According to rev-vdW-DF2, tetragonal SnGeO₂ (#129) (biaxial ε_∥ = +1.5%, (001) plane) has an average volume per atom of 16.4 Å³/atom.
At the r2SCAN level, clinopyroxene CaCoSi₂O₆ shows an average volume per atom of 11.0 Å³/atom. Measurements on it find a volume of 11.09 Å³/atom (diffraction).
At the PBEsol+D3 level, cubic NaCsGeBr₆ (#216) (remark: doubtful) shows a longitudinal wave speed c_L in a polycrystal of 2.648 km/s, a polycrystalline shear wave velocity of 1.309 km/s and a Debye temperature Θ_D from the average sound velocity of 134.2 K.
According to PBE, SiTiN2 (R-3m) has a N(E) within ~0.2 eV of E_F of 0.148 states/eV per atom.